According to optB88-vdW, antiferroelectric orthorhombic lead hafnate has a formation energy of -2.79 eV/atom.

According to r2SCAN-L, TaTl3S4 (I-43m, no. 217) has a formation energy of -0.83 eV/atom.

When SnO (P4/nmm) is measured, the formation enthalpy is -1.481 eV/atom (298 K, Barin thermochemical tables). According to HSE06, α-SnO (P4/nmm) has a formation energy of -1.21 eV/atom.

At the r2SCAN+D4 level, spinel zinc gallate (Fd-3m, no. 227) shows a formation energy of -2.06 eV/atom.

At the PBE0 level, A15 AuZr3 (Pm-3n, no. 223) shows a formation energy of -0.34 eV/atom.

At the RPBE level, inverse spinel magnesium indium sulfide (Imma, no. 74) shows a formation energy of -0.77 eV/atom.

Measurements on Sn5Cu6 (C2/c) find a formation enthalpy of -77.4 kJ/mol (η', 298 K). According to r2SCAN+rVV10, corrected for spin-orbit coupling, monoclinic Sn5Cu6 has a formation energy of 0.00 eV/atom.

Measurements on InBr3 (C2/m) find a formation enthalpy of -428.8 kJ/mol (at 298 K). According to PBE0, indium(III) bromide (C2/m, no. 12) has a formation energy of -0.98 eV/atom.

Measurements on ZrAl3 (I4/mmm) find a formation enthalpy of -206.4 kJ/mol (D023 tetragonal (tI16), 298 K, solution calorimetry in liquid Al). At the MACE-MPA-0 (a learned potential that was trained on PBE), at its own relaxed structure and not DFT's level, tetragonal zirconium trialuminide shows a formation energy of -0.48 eV/atom.

At the r2SCAN level, Cu3CdTi4O12 (Im-3) shows a formation energy of -2.33 eV/atom.

According to r2SCAN, YCo3B2 (P6/mmm) has a formation energy of -0.41 eV/atom.

In the lab, MgFe2O4 (Fd-3m) shows a formation enthalpy of -349.9 kcal/mol (298 K). At the r2SCAN+U level, MgFe2O4 (Imma) shows a formation energy of -2.11 eV/atom.

In the lab, ZnWO4 (P2/c) shows a formation enthalpy of -1230.9 kJ/mol (monoclinic, 298 K). At the LAK level, monoclinic zinc tungstate shows a formation energy of -2.25 eV/atom.

According to LAK, Cr2ZnSe4 (Fd-3m, no. 227) has a formation energy of -0.86 eV/atom.

According to LDA, Na3Si17 (Fd-3m, no. 227) has a formation energy of -0.03 eV/atom.

Experimentally, ThC2 (C2/c) has a formation enthalpy of -117.2 kJ/mol (monoclinic, 298 K). At the MACE-MPA-0 (a learned potential that was trained on PBE), at its own relaxed structure and not DFT's level, alpha-thorium dicarbide shows a formation energy of -0.23 eV/atom.

In the lab, Pd3Fe (Pm-3m) shows a formation enthalpy of -63.99 kJ/mol (high-temperature direct synthesis calorimetry). At the r2SCAN+D3 level, L12 Pd3Fe shows a formation energy of -0.15 eV/atom.

Experimentally, Al2Mg3Si3O12 (Ia-3d) has a formation enthalpy of -6298 kJ/mol (pyrope, 298 K). At the SCAN level, pyrope (Al2Mg3Si3O12) shows a formation energy of -3.15 eV/atom.

At the PBE+D3 level, Mg7Si4O14(OH)2 (C2) shows a formation energy of -2.68 eV/atom.

Measurements on BeS (F-43m) find a formation enthalpy of -56.1 kcal/mol (sphalerite, powder). According to HSEsol, B3 beryllium sulphide has a formation energy of -1.23 eV/atom.

According to BEEF-vdW, delafossite CuLaO2 (R-3m, no. 166) has a formation energy of -2.38 eV/atom.

Experimentally, AgGaSe2 (I-42d) has a formation enthalpy of -239.4 kJ/mol (298 K, EMF). According to HSEsol, chalcopyrite AgGaSe2 (I-42d) has a formation energy of -0.56 eV/atom.

At the revPBE+D3 level, InPS4 (I-4, no. 82) shows a formation energy of -0.39 eV/atom.

According to SCAN, cesium antimony bromide (P-3m1, no. 164) has a formation energy of -1.32 eV/atom.

According to vdW-DF-cx, half-Heusler hafnium nickel tin has a formation energy of -0.66 eV/atom.

According to r2SCAN+D3, Ag8SiS6 (Pna2_1, no. 33) has a formation energy of -0.29 eV/atom.

At the rev-vdW-DF2 level, CaFe2O4-type strontium indate shows a formation energy of -2.13 eV/atom.

In the lab, Sr(OH)2 (Pnma) shows a formation enthalpy of -959 kJ/mol (298 K). At the r2SCANh level, Sr(OH)2 (Pnma) shows a formation energy of -1.98 eV/atom.

In the lab, Al2Mn3Si3O12 (Ia-3d) shows a formation enthalpy of -5686.9 kJ/mol (spessartine, 298 K). At the vdW-DF3-opt2 level, Al2Mn3Si3O12 garnet shows a formation energy of -2.58 eV/atom.

Measurements on MgH2 (P42/mnm) find a formation enthalpy of -75.3 kJ/mol (rutile). At the r2SCAN level, α-magnesium hydride shows a formation energy of -0.27 eV/atom.

As measured, CuCrO2 (R-3m) has a formation enthalpy of -670.8 kJ/mol, or -1.738 eV/atom (delafossite 3R, powder, 298 K, third-law analysis of literature emf data with measured heat capacity). According to r2SCAN0, cuprous chromite (R-3m, no. 166) has a formation energy of -1.92 eV/atom.

When ZnAl2O4 (Fd-3m) is measured, the formation enthalpy is -2071.1 kJ/mol (cubic, 298 K). At the HSEsol level, zinc aluminate spinel (Fd-3m, no. 227) shows a formation energy of -2.86 eV/atom.